DFT results

Compound	Symmetry	Case	expt.	Theory	Remark	Result
CaPdAgGa	R3m	in the CaPdCuGa lattice	-	r²SCAN	-	electrical resistivity at 300 K 32 μΩ-cm
CaGa$_{4}$	I4/mmm	-	-	MACE-MPA-0 (machine-learned potential)	-	mean atomic volume 21 Å³/atom
Al$_{4}$PAs$_{2}$Sb	I$\bar{4}$2m	uniaxial strain ε = +1% along [100]	-	GFN1-xTB (tight binding)	without LO-TO splitting	maximum zone-center phonon frequency (no LO-TO splitting) 414 cm⁻¹
Rb$_{4}$HClBr$_{2}$	P2/m	-	-	GGA-PBEsol	without LO-TO splitting	maximum zone-center phonon frequency (no LO-TO splitting) 450 cm⁻¹
Li$_{2}$CdSn	F$\bar{4}$3m	-	-	r²SCAN	-	density of states within about 0.2 eV of the Fermi energy 0.049 states/eV per atom
TiSnPtS$_{6}$	P3m1	in the TiSnPtSe$_{6}$ lattice	-	HSE06+D3(BJ)	-	computed lowest direct bandgap 1.060 eV
RbScO$_{2}$	I$\bar{4}$2d	in the RbAlO$_{2}$ lattice	-	evGW0@PBEsol	-	computed lowest direct bandgap 6.240 eV
NbCoGe	P63mc	-	-	HSE	-	computed VBM–CBM gap 0.0 eV
TaNbMoAl	P4mm	-	-	GGA-PBEsol	-	K$_{0}$ 191 GPa
BaWO$_{4}$	I4$_{1}$/amd	-	BaWO4 (tetragonal, I41/a): density 6.35 g/cm³	r²SCAN	-	ρ 5.514 g/cc; average nearest-neighbor distance ⟨d$_{NN}$⟩ 1.941 Å; unit cell dimension a 8.032 Å; unit cell dimension c 7.192 Å; shortest interatomic distance involving W 1.790 Å
InAl$_{3}$	C2/m	-	-	GGA-PBEsol	-	mean atomic volume 19 Å³/atom
Li$_{2}$TeBr$_{6}$	P$\bar{3}$1m	-	-	rVV10	-	electron band mass 0.60 m₀
Ta$_{2}$TiSi$_{3}$C$_{6}$	P3m1	sheared by +1.2% between the [0001] and [11$\bar{2}$0] axes	-	r2SCAN+SOC	-	density of states within about 0.4 eV of the Fermi energy 0.285 states/eV per atom; strain energy 0.311 meV per atom; shearing stress 0.690 GPa
VPd7	I4/mmm	-	-	MEAM (force field)	without LO-TO splitting	maximum zone-center phonon frequency (no LO-TO splitting) 252 cm⁻¹
HfPd$_{6}$In	P4/mmm	-	-	r²SCAN	-	density of states within about 0.2 eV of the Fermi energy 0.302 states/eV per atom
ScInAl2O6	P-3m1	-	-	HISS	-	mean atomic volume 10 Å³/atom
MgZnPb2As4	I-4	on the lattice of MgZnSn2As4	-	GGA-PBEsol	without LO-TO splitting	maximum zone-center phonon frequency (no LO-TO splitting) 324 cm⁻¹
SrCdAsI	R$\bar{3}$m	-	-	PET-OMat-S+D3(BJ) (machine-learned potential)	-	Voigt–Reuss–Hill shear modulus 13.51 GPa; isotropic Young's modulus in the Voigt–Reuss–Hill (VRH) scheme 34.20 GPa; elastic tensor component C$_{11}$ 57.26 GPa; elastic tensor component C$_{12}$ 18.22 GPa; elastic tensor component C$_{13}$ 11.87 GPa; elastic tensor component C$_{33}$ 31.84 GPa
Hg7Cu	Fmmm	-	-	PET-OMAD-S (machine-learned potential)	-	mean atomic volume 21 Å³/atom
In2Au4SbBi	Fmmm	-	-	GGA-PBEsol	-	K$_{0}$ 82 GPa
BaCaCu4In2	Pmm2	-	-	SevenNet-l3i5 (machine-learned potential)	-	Voigt–Reuss–Hill shear modulus 10.80 GPa; isotropic Young's modulus in the Voigt–Reuss–Hill (VRH) scheme 29.89 GPa; Γ-point frequency of the computational cell's topmost phonon branch 179.1 cm⁻¹; mixing energy relative to CaCu$_{2}$In and BaCu$_{2}$In in the Pmma structure 23.42 meV per atom; Poisson's ratio (Voigt–Reuss–Hill average) 0.384; longitudinal sound velocity v$_{l}$ (polycrystalline) 3.022 km/s
YAgSi	P-6m2	-	-	r²SCAN	without LO-TO splitting	maximum zone-center phonon frequency (no LO-TO splitting) 306 cm⁻¹
InGa$_{3}$As$_{2}$SbP	Pm	-	-	r²SCAN	without LO-TO splitting	maximum zone-center phonon frequency (no LO-TO splitting) 323 cm⁻¹
CdInGaSe$_{2}$Te$_{2}$	C2	-	-	r2SCAN+D4	-	computed lowest direct bandgap 1.446 eV
CdZn$_{3}$Si$_{2}$O$_{8}$	R$\bar{3}$m	-	-	r²SCAN	without LO-TO splitting	maximum zone-center phonon frequency (no LO-TO splitting) 833 cm⁻¹
InSn$_{3}$	I4/mmm	-	-	r²SCAN	doubtful	density of states within about 0.2 eV of the Fermi energy 0.424 states/eV per atom
Ni2SiO4	Fd-3m	-	highest zone-centre phonon 848 cm⁻¹ (Raman)	GGA-PBEsol	without LO-TO splitting	maximum zone-center phonon frequency (no LO-TO splitting) 793 cm⁻¹
WTiZrSnS$_{8}$	P$\bar{1}$	-	-	PET-MAD-S 1.6 (machine-learned potential)	-	mean atomic volume 22 Å³/atom
CaMgBiH	P4/nmm	-	-	PET-OMAD-S (machine-learned potential)	-	enthalpy of formation -0.6 eV/atom
Mo$_{2}$CuAl$_{9}$	P312	-	-	GGA-PBEsol	doubtful	phonon resistivity ρ$_{ph}$ perpendicular to c at T = 300 K 209.0 μΩ-cm; phonon-limited resistivity along the c axis at 300 K 181.8 μΩ-cm; electron-phonon coupling parameter 2.121; electron MFP at 300 K 2.587 nm
KNa$_{4}$CuO$_{2}$Se	P4/mmm	uniaxial strain ε = +1.5% along [001]	-	r2SCAN+rVV10	-	strain energy 1.243 meV per atom; uniaxial stress (tension positive) 1.269 GPa
K2ScBiTe4	P2/m	-	-	GGA-PBEsol	-	total (electronic + ionic) dielectric constant 20